Computed values

θ-TaN in P-6m2, +2.4% uniaxial strain along [0001] by GGA-PBE -> mean atomic volume 11.1 Å^3/atom [measured: unstrained TaN (P-6m2): volume 10.78 Å³/atom (diffraction)]